Compound & Space group & Theory & Result & measured \\
\hline
Cs2LiVS4 & Fddd & r2SCAN+rVV10 & gap slope with pressure -33.2 meV/GPa; theoretical gap slope with log volume 0.57 eV; theoretical least direct gap slope with log volume 0.57 eV; hydrostatic bulk modulus 17.2 GPa & - \\
tetragonal HfBa$_2$O$_2$S$_2$ & I4/mmm, no. 139 & r²SCAN & gap slope with pressure -21.7 meV/GPa; theoretical gap slope with log volume 1.64 eV; theoretical least direct gap slope with log volume 1.65 eV; hydrostatic bulk modulus 75.5 GPa & - \\
monoclinic C$_3$H$_9$Al$_3$NO$_{14}$P$_3$ & Cc, no. 9 & r2SCAN+rVV10 & gap slope with pressure 2.7 meV/GPa; theoretical gap slope with log volume -0.11 eV; theoretical least direct gap slope with log volume -0.15 eV; hydrostatic bulk modulus 41.2 GPa & - \\
monoclinic SnCdCu$_2$Se$_3$S & Cm, no. 8 & r²SCAN & gap slope with pressure 27.8 meV/GPa; theoretical gap slope with log volume -1.74 eV; theoretical least direct gap slope with log volume -1.74 eV; hydrostatic bulk modulus 62.8 GPa & - \\
triclinic C$_{10}$H$_8$F$_3$NO & P$\bar{1}$, no. 2 & r2SCAN+rVV10 & gap slope with pressure -118 meV/GPa; theoretical gap slope with log volume 1.33 eV; theoretical least direct gap slope with log volume 1.33 eV; hydrostatic bulk modulus 11.2 GPa & - \\
pyrite FeS2 & Pa-3 & r²SCAN & gap slope with pressure -13.0 meV/GPa; theoretical gap slope with log volume 2.02 eV; theoretical least direct gap slope with log volume 1.81 eV; hydrostatic bulk modulus 155 GPa & pressure slope of the gap = -11.3 meV/GPa (pyrite, linear decrease up to 28 GPa), bulk modulus = 148 GPa (pyrite, 298 K, Drickamer press XRD compression) \\
CdO & P63mc & r²SCAN & gap slope with pressure -1.5 meV/GPa; theoretical gap slope with log volume 0.17 eV; theoretical least direct gap slope with log volume 0.17 eV; hydrostatic bulk modulus 107 GPa & CdO (Fm-3m): bulk modulus = 150 GPa (powder, high-pressure X-ray diffraction) \\
triclinic ZnBaSi$_3$O$_8$ & P$\bar{1}$, no. 2 & r²SCAN & gap slope with pressure 34.3 meV/GPa; theoretical gap slope with log volume -2.70 eV; theoretical least direct gap slope with log volume -2.72 eV; hydrostatic bulk modulus 78.7 GPa & - \\
rhombohedral MoAl$_3$Mg$_2$S$_8$ & R$\bar{3}$m, no. 166 & r²SCAN & gap slope with pressure -15.1 meV/GPa; theoretical gap slope with log volume 1.31 eV; theoretical least direct gap slope with log volume 1.50 eV; log moment slope with log volume 0.18; hydrostatic bulk modulus 86.9 GPa & - \\
Rb2(O2)Br & C2/m & r2SCAN+rVV10 & gap slope with pressure -7.0 meV/GPa; theoretical gap slope with log volume 0.13 eV; theoretical least direct gap slope with log volume 0.20 eV; log moment slope with log volume 0.01; hydrostatic bulk modulus 19.2 GPa & - \\
monoclinic C$_2$H$_8$Cl$_3$CuN & C2/c, no. 15 & r2SCAN+rVV10 & gap slope with pressure -1.4 meV/GPa; theoretical gap slope with log volume 0.02 eV; theoretical least direct gap slope with log volume 0.04 eV; log moment slope with log volume 0.02; hydrostatic bulk modulus 14.3 GPa & - \\
Suzuki phase CdNa$_6$Cl$_8$ & - & r²SCAN & gap slope with pressure 27.1 meV/GPa; theoretical gap slope with log volume -0.62 eV; theoretical least direct gap slope with log volume -0.62 eV; hydrostatic bulk modulus 23.0 GPa & - \\
AgCoPO4 & P-1 & r2SCAN+U & gap slope with pressure 23.0 meV/GPa; theoretical gap slope with log volume -1.80 eV; theoretical least direct gap slope with log volume -2.55 eV; log moment slope with log volume 0.04; hydrostatic bulk modulus 78.3 GPa & - \\
orthorhombic In$_2$Te$_3$O$_9$ & Pnma, no. 62 & r²SCAN & gap slope with pressure 59.6 meV/GPa; theoretical gap slope with log volume -3.67 eV; hydrostatic bulk modulus 61.7 GPa & - \\
NaB6C6N12H30I & R-3 & r2SCAN+rVV10 & gap slope with pressure 24.2 meV/GPa; theoretical gap slope with log volume -0.38 eV; theoretical least direct gap slope with log volume -0.38 eV; hydrostatic bulk modulus 15.8 GPa & - \\
monoclinic AuYBaTe$_3$ & P2$_1$/m, no. 11 & r2SCAN+rVV10 & gap slope with pressure -45.0 meV/GPa; theoretical gap slope with log volume 1.66 eV; theoretical least direct gap slope with log volume 0.64 eV; hydrostatic bulk modulus 36.9 GPa & - \\
orthorhombic Hg$_2$MgSe$_2$S & Cmc2$_1$, no. 36 & r2SCAN+rVV10 & gap slope with pressure 39.5 meV/GPa; theoretical gap slope with log volume -2.16 eV; theoretical least direct gap slope with log volume -2.16 eV; hydrostatic bulk modulus 54.7 GPa & - \\
tetragonal AlFe$_2$O$_4$ & I$\bar{4}$m2, no. 119 & r2SCAN+U & gap slope with pressure 1.2 meV/GPa; theoretical gap slope with log volume -0.24 eV; theoretical least direct gap slope with log volume -0.29 eV; log moment slope with log volume 0.05; hydrostatic bulk modulus 208 GPa & - \\
cubic Nb$_2$Ga$_2$Cu$_3$CaO$_{12}$ & Pn$\bar{3}$, no. 201 & r²SCAN & gap slope with pressure 1.7 meV/GPa; theoretical gap slope with log volume -0.36 eV; theoretical least direct gap slope with log volume -0.36 eV; log moment slope with log volume 0.14; hydrostatic bulk modulus 217 GPa & - \\
monoclinic PbP$_7$ & P2$_1$/c, no. 14 & r²SCAN & gap slope with pressure -58.2 meV/GPa; theoretical gap slope with log volume 1.78 eV; theoretical least direct gap slope with log volume 2.27 eV; hydrostatic bulk modulus 30.5 GPa & - \\
TaO(PO4) & P4/n & r²SCAN & gap slope with pressure -1.0 meV/GPa; theoretical gap slope with log volume 0.10 eV; hydrostatic bulk modulus 101 GPa & - \\
NaLa2TaO6 & P21/c & r²SCAN & gap slope with pressure 2.4 meV/GPa; theoretical gap slope with log volume -0.26 eV; theoretical least direct gap slope with log volume 0.04 eV; hydrostatic bulk modulus 108 GPa & - \\
tetragonal CdHgGeSe$_4$ & I$\bar{4}$, no. 82 & r2SCAN+rVV10 & gap slope with pressure 16.6 meV/GPa; theoretical gap slope with log volume -0.63 eV; theoretical least direct gap slope with log volume -0.63 eV; hydrostatic bulk modulus 37.8 GPa & - \\
K2TiBr4Cl2 & C2/m, #12 & r2SCAN+rVV10 & gap slope with pressure -21.4 meV/GPa; theoretical gap slope with log volume 0.39 eV; theoretical least direct gap slope with log volume 0.42 eV; hydrostatic bulk modulus 18.4 GPa & - \\